Crystal; Symmetry; Case; Functional; Result; experimental value
Cu2ZnGeTe3S; Cm; +1.2% uniaxial strain along [010]; GGA-PBEsol; "strain energy 0.816 meV/atom; uniaxial stress (+ tensile, − compressive) 0.899 GPa"; -
D019 Ni3Sn; -; -; r²SCAN; "near-Fermi-level density of states (DOS, window half-width ≈ 0.2 eV) 0.579 states/eV per atom; energy relative to the Pm-3m phase 1.94 meV/atom"; -
tetragonal FePt2Ni; P4/mmm; -; HSE; "near-Fermi-level density of states (DOS, window half-width ≈ 0.2 eV) 0.249 states/eV per atom; spin polarisation in the vicinity of the Fermi level -45.32 %; largest atomic spin magnetic moment 3.740 μ_B"; -
orthorhombic Al4As3Bi; Amm2; -; GGA-PBEsol; bulk modulus 62 GPa; -
trigonal CsRbLiGaH6; P3m1; -; mBEEF; heat of formation -0.24 eV per atom; -
trigonal VCr2SiC4; P3m1; -; MACE-MPA-0 (machine-learned potential); atomic volume 10.2 Å^3/atom; -
trigonal InMnGaF6; P312; -; G0W0+BSE; "ground-state direct-exciton binding energy 1.697 eV; RI at 589 nm (incl. excitons) 1.554"; -
trigonal MgYIr2Ga2; P-3m1; -1% biaxial strain in the (0001) plane; BLYP; near-Fermi-level density of states (DOS, window half-width ≈ 0.2 eV) 0.307 states/eV per atom; -
rhombohedral Mg2HgZn2Te5; R3m; at 2 GPa; PET-OMAD-S (machine-learned potential); wavenumber of the lowest-lying optical phonon at the Brillouin zone centre (negative if imaginary) 10.40 cm⁻¹; -
tetragonal NbAg4; I4/m; on the lattice of NbPd4; HSE; near-Fermi-level density of states (DOS, window half-width ≈ 0.2 eV) 0.719 states/eV per atom; -
tetragonal Cs2TiBr5I; I4mm; +1% biaxial strain in the (110) plane, other dimensions held; r2SCANh+SOC; calculated electronic band gap 1.88 eV; -
orthorhombic Nb2HfC3; Immm; on the lattice of Nb2TiC3; r²SCAN; ρ(300 K) 16.4 μΩ·cm; -
rhombohedral Al2B3P4As; R3m; -; r2SCANh; calculated smallest valence-to-conduction band gap at the same k-point 2.278 eV; -
rhombohedral AgCNS; R3m; -; r²SCAN; heat of formation 0.20 eV per atom; AgCNS (C2/c): formation enthalpy = 88 kJ/mol (298 K)
CdZn3Pb2O8; R-3m; -; HISS; calculated electronic band gap 1.52 eV; -
Nb5Rh; P2/m; -; GGA-PBEsol; atomic volume 16.8 Å^3/atom; -